First-principles data

| Formula | Space group | Functional | Remark | Bulk modulus [GPa] | expt. |
|---|---|---|---|---|---|
| Co4Ti3Ni | Im-3m | EAM (force field) | - | 135 | - |
| Ga₂CuIr₂CoTi₂ | P4̄m2 | PBEsol | - | 209 | - |
| CsNa2Au3Bi2 | R-3m | PBEsol | doubtful: it relaxed to a cell whose proportions differ from the given one's by over 8% | 21 | - |
| Pb₃SSe₂ | C2/c | PET-OMat-S (machine-learned potential) | - | 47 | - |
| BAl₄Sb₅ | Cm | HSE06 | - | 62 | - |
| Ru₂YCaSi₂ | P4mm | PET-OMat-S (machine-learned potential) | - | 81 | - |
| B2 RuAl | - | PET-OMAD-S (machine-learned potential) | - | 205 | bulk modulus 208 GPa (polycrystal, experimental column of Table 8) |
| PdNbGe | I4mm | SevenNet-l3i5 (machine-learned potential) | doubtful: it relaxed to a cell whose proportions differ from the given one's by over 8% | 170 | - |
| SnGa₂PdCa | I4mm | PET-OMat-S (machine-learned potential) | - | 60 | - |
| Pd₂HfP₂ | P3̄m1 | HSE06 | - | 162 | - |
| Al₃GaIn₂Sb₆ | P31m | PBEsol | - | 50 | - |
| RuCd2 | P4/mmm | PBEsol | - | 104 | - |
| ordered Zr₂BTe₀.₅Se₀.₅ | P6̄m2 | MACE-MPA-0 (machine-learned potential) | - | 142 | - |
| Ti₂BaP₂ | I4/mmm | PET-OMat-S (machine-learned potential) | - | 58 | - |
| SnMo₂Ti | Ama2 | PBEsol | - | 198 | - |
| YGeS | P4/nmm | HISS | - | 89 | - |
| Ga₂Sc₂LuN₅ | R3̄m | PBEsol | - | 210 | - |
| Zn₅BeS₄Te₂ | P3m1 | PET-MAD-S 1.6 (machine-learned potential) | - | 65 | - |
| ordered Sn₀.₈Ge₀.₂S₀.₈Se₁.₂ | P3m1 | rVV10 | - | 36 | - |
| AlCoPtTi | F4̄3m | PET-OMat-S (machine-learned potential) | not the ground state | 172 | - |
| MgFr₂H₄ | I4/mmm | PBEsol | - | 17 | - |
| ordered In₀.₁₂₅Ga₀.₃₇₅Al₀.₅P | R3m | PBEsol | - | 83 | - |
| La₂AgC₃O₉F | P6̄m2 | SevenNet-l3i5 (machine-learned potential) | - | 92 | - |
| ordered ZnSe₀.₂₅Te₀.₇₅ | R3m | PET-OMAD-S (machine-learned potential) | - | 51 | - |